| Formula | Space group | Case | Method | Result | experiment |
|---|---|---|---|---|---|
| PdLi₂O₂ | Immm, orthorhombic | uniaxial strain ε = -1.5% along [010] | GGA-PBEsol | shear modulus (Hill average) 46.93 GPa; Young's modulus (Hill average) 122.4 GPa; energy relative to the unstrained cell 0.966 meV/atom; uniaxial stress, positive in tension -1.974 GPa; Poisson's ratio (Hill average) 0.303 | - |
| β-sodium azide | - | - | r2SCAN+rVV10 | hole mass (harmonic mean over directions) 2.054 m_e | - |
| C15 Rh₂Sr | - | - | r2SCAN meta-GGA | density of states within about 0.2 eV of the Fermi level 1.028 states/eV per atom | - |
| zinc oxide (ZnO) | F4̄3m, cubic | +3% biaxial strain parallel to (111), zero out-of-plane strain | GW (G₀W₀@PBE) | calculated smallest direct gap 1.566 eV | unstrained ZnO (zinc blende, F-43m): band gap = 3.27 eV |
| Cu₂AgNi | P4/mmm, tetragonal | - | GGA-PBEsol | volume 12.4 Å³/atom | - |
| wurtzite aluminum nitride | P6₃mc, hexagonal | uniaxial strain ε = -2.25% along [112̄0] | GGA-PBEsol | longitudinal speed of sound in a polycrystal 10.63 km/s; transverse speed of sound in a polycrystal 6.038 km/s; elastic Debye temperature 916.8 K | unstrained AlN (P63mc): longitudinal speed of sound = 10.92 km/s (single crystal, average of measured single-crystal elastic constants), transverse speed of sound = 6360 m/s; unstrained AlN (wurtzite, P63mc): Debye temperature = 1150 K |
| beta-brass (CuZn) | Pm-3m | +2% biaxial strain in the (111) plane, other dimensions held | r2SCAN meta-GGA | resistivity times mean free path, ρλ (in the basal plane) 7.196 10⁻¹⁶ Ω m²; resistivity times mean free path, ρλ (along c) 7.136 10⁻¹⁶ Ω m² | - |
| ordered Ta₀.₇₅Nb₀.₂₅C | P4/mmm, tetragonal | - | GGA-PBEsol | phonon-limited resistivity at 300 K 16.6 μΩ cm | - |
| AlB2-type zirconium diboride | - | -0.5% equibiaxial strain in (101̄0) | GGA-PBEsol | density of states within about 0.2 eV of the Fermi level 0.102 states/eV per atom; Drude plasma energy (mean over directions) 4.470 eV; resistivity times mean free path, ρλ (mean over directions) 22.70 10⁻¹⁶ Ω m²; energy relative to the unstrained cell 0.974 meV/atom; mean in-plane stress, positive in tension -3.144 GPa | - |
| AlCuTi₂ | P4/mmm, tetragonal | - | MACE-MPA-0 (machine-learned potential) | bulk modulus 117 GPa | - |
| PdLi₂H₂ | I4/mmm, tetragonal | - | PET-MAD-S 1.6 (machine-learned potential) | volume 9.8 Å³/atom | - |
| TaWGe₂Si₂ | P4mm, tetragonal | - | r2SCAN meta-GGA | density of states within about 0.2 eV of the Fermi level 0.220 states/eV per atom; shear modulus (Hill average) 163.0 GPa; Young's modulus (Hill average) 381.2 GPa; elastic constant C11 331.6 GPa; elastic constant C12 130.9 GPa; elastic constant C13 93.64 GPa | - |
| ordered Ge₀.₅Si₀.₅C | P6̄m2, hexagonal | sheared by +0.75% between the [112̄0] and [0001] axes | PBE+D3(BJ) | mean distance to the nearest neighbour 1.827 Å; shortest distance from Si to its first shell of neighbours 1.827 Å; longest distance from Si to its first shell of neighbours 1.827 Å | - |
| KZnAs | P63/mmc | - | GGA-PBEsol | density 3.844 g/cm³; mean distance to the nearest neighbour 2.786 Å; lattice constant a 4.197 Å; mean distance from the As site to its 3 nearest neighbours 2.423 Å | a = 4.23, c = 10.234 Å (diffraction) |
| PbLiF₃ | Pm3̄m, cubic | cell parameters taken from LiBaF₃ | GGA-PBEsol | mean distance to the nearest neighbour 2.149 Å; mean distance from the Pb site to its 12 nearest neighbours 2.807 Å | - |
| ordered In₀.₅Ga₀.₅N | P4̄m2, tetragonal | - | HSE06@PBE | calculated smallest direct gap 1.366 eV | In0.5Ga0.5N (alloy, wurtzite, P63mc): band gap = 1.75 eV (film, 295 K, optical absorption) |
| δ-SnAu | P6₃/mmc, hexagonal | - | r2SCAN meta-GGA | resistivity from phonons at 300 K (in the basal plane) 10.88 μΩ cm; resistivity from phonons at 300 K (along c) 15.14 μΩ cm; electron-phonon coupling constant λ 0.547; electrons' mean free path at 300 K 9.683 nm | resistivity = 8 μΩ cm (298 K), resistivity = 11.1 μΩ cm (298 K) |
| TiTaC | P3m1, trigonal | - | GGA-PBEsol | resistivity times mean free path, ρλ (in the basal plane) 7.972 10⁻¹⁶ Ω m²; resistivity times mean free path, ρλ (along c) 8.022 10⁻¹⁶ Ω m² | - |
| zinc-blende ZnSe | F-43m | - | HSE06@PBE | calculated band gap 2.39 eV | band gap = 2.7 eV (bulk) |
| CsCl-type RuSc | - | +1% equibiaxial strain in (001) | GGA-PBEsol | density of states within about 0.2 eV of the Fermi level 0.913 states/eV per atom; mean Fermi velocity 5.235 10⁵ m/s; Drude plasma energy (mean over directions) 7.402 eV; Drude plasma energy (in the basal plane) 7.364 eV; Drude plasma energy (along c) 7.479 eV; resistivity times mean free path, ρλ (mean over directions) 6.402 10⁻¹⁶ Ω m² | - |
| NbRe2 | I4/mmm | - | PBE+SOC | calculated band gap 0.00 eV | - |
| Ta₂CSi | Pmm2, orthorhombic | cell parameters taken from W₂CSi | GGA-PBE | density of states within about 0.2 eV of the Fermi level 0.586 states/eV per atom; mean Fermi velocity 3.616 10⁵ m/s | - |
| gamma-titanium aluminide | - | +3% biaxial strain parallel to (001), zero out-of-plane strain | GGA-PBE | density of states within about 0.2 eV of the Fermi level 0.937 states/eV per atom; mean Fermi velocity 3.581 10⁵ m/s | - |
| AgRh₃ | P4/mmm, tetragonal | - | r2SCAN meta-GGA | bulk modulus 206 GPa | - |